| Compound | Symmetry | Functional | Result | measured |
|---|---|---|---|---|
| magnesium tin selenide MgSnSe2 | #129 | r2SCAN+rVV10 | mean electron effective mass 0.49 m_e | - |
| tungsten phosphide WP | #187 | DFT (PBEsol) | elastic Debye temperature 473.0 K | WP (Pnma): Debye temperature = 472 K (single crystal, calorimetric, low-temperature specific heat) |